DFT results

Compound	Symmetry	measured	Theory	Result
hübnerite (WMnO₄)	-	a = 4.83, b = 5.76, c = 4.998 Å (300 K, neutron powder diffraction, on the paper's own axes)	rev-vdW-DF2	lattice constant a 4.736 Å; unit-cell parameter b 5.738 Å; cell length c 4.995 Å; unit-cell angle β 91.03 degrees
KH	Fm-3m	a = 5.704 Å (NaCl type)	vdW-DF-cx	lattice constant a 5.658 Å